Computed values

At the r2SCAN level, Mn<sub>2</sub>Pd<sub>3</sub>Pt<sub>6</sub>Ru (P-3m1) shows a maximum atomic magnetic moment μ<sub>max</sub> of 4.16 Bohr magnetons, a magnetisation μ<sub>0M</sub> of 0.87 T, a magnitude of the spin polarisation P at the Fermi energy of 9 % and an energy by which FM order is favored over the best competing order of 38 meV per magnetic atom.
At the r2SCAN level, Cu<sub>2</sub>Li<sub>2</sub>O<sub>3</sub> (C2/m) shows a maximum atomic magnetic moment μ<sub>max</sub> of 0.58 Bohr magnetons, a magnetisation μ<sub>0M</sub> of 0.00 T and an energy by which FM order is favored over the best competing order of -125 meV per magnetic atom.
According to r2SCAN+U, F<sub>2</sub>Li<sub>2</sub>O<sub>4</sub>PV (Pc) (remark: the magnetic order is undecided) has a maximum atomic magnetic moment μ<sub>max</sub> of 1.52 Bohr magnetons, a magnetisation μ<sub>0M</sub> of 0.22 T and an energy by which FM order is favored over the best competing order of 0.0 meV per magnetic atom.
According to r2SCAN, IrMnY (Imma) has a maximum atomic magnetic moment μ<sub>max</sub> of 3.53 Bohr magnetons, a magnetisation μ<sub>0M</sub> of 0.00 T, a magnitude of the spin polarisation P at the Fermi energy of 0.0 % and an energy by which FM order is favored over the best competing order of -131 meV per magnetic atom.
According to r2SCAN, Mn<sub>4</sub>SnV<sub>5</sub> (P4/mmm) has a maximum atomic magnetic moment μ<sub>max</sub> of 2.95 Bohr magnetons, a magnetisation μ<sub>0M</sub> of 0.11 T and a magnitude of the spin polarisation P at the Fermi energy of 7 %.
At the r2SCAN level, L10 CoPt shows a maximum atomic magnetic moment μ<sub>max</sub> of 2.20 Bohr magnetons, a magnetisation μ<sub>0M</sub> of 1.07 T, a magnitude of the spin polarisation P at the Fermi energy of 59 % and an energy by which FM order is favored over the best competing order of 25 meV per magnetic atom. Experiment gives it an ordered moment of 1.7 μB (for Co, on a powder) and a net moment of 1.2 μB/atom.
At the r2SCAN+rVV10 level, CuMgNi<sub>3</sub>O<sub>5</sub> (C2/m) shows a maximum atomic magnetic moment μ<sub>max</sub> of 1.57 Bohr magnetons and a magnetisation μ<sub>0M</sub> of 0.00 T.
According to r2SCAN+U, CsFeO<sub>4</sub>Ti (P321) has a maximum atomic magnetic moment μ<sub>max</sub> of 3.66 Bohr magnetons, a magnetisation μ<sub>0M</sub> of 0.00 T and an energy by which FM order is favored over the best competing order of -293 meV per magnetic atom.
According to r2SCAN+U, CoF<sub>4</sub> (Cccm) has a maximum atomic magnetic moment μ<sub>max</sub> of 2.26 Bohr magnetons, a magnetisation μ<sub>0M</sub> of 0.00 T and an energy by which FM order is favored over the best competing order of -19.6 meV per magnetic atom.
At the r2SCAN+rVV10 level, CoS (P-3m1) shows a maximum atomic magnetic moment μ<sub>max</sub> of 1.42 Bohr magnetons, a magnetisation μ<sub>0M</sub> of 0.00 T, a magnitude of the spin polarisation P at the Fermi energy of 0.0 % and an energy by which FM order is favored over the best competing order of -46.7 meV per magnetic atom.
According to r2SCAN+U, Mo<sub>3</sub>O<sub>8</sub> (Cmmm) (remark: the magnetic order is undecided) has a maximum atomic magnetic moment μ<sub>max</sub> of 0.74 Bohr magnetons, a magnetisation μ<sub>0M</sub> of 0.07 T, a magnitude of the spin polarisation P at the Fermi energy of 21 % and an energy by which FM order is favored over the best competing order of 0.0 meV per magnetic atom.
According to r2SCAN+U, F<sub>5</sub>Mn<sub>2</sub> (Immm) has a maximum atomic magnetic moment μ<sub>max</sub> of 4.12 Bohr magnetons, a magnetisation μ<sub>0M</sub> of 0.00 T and an energy by which FM order is favored over the best competing order of -3 meV per magnetic atom.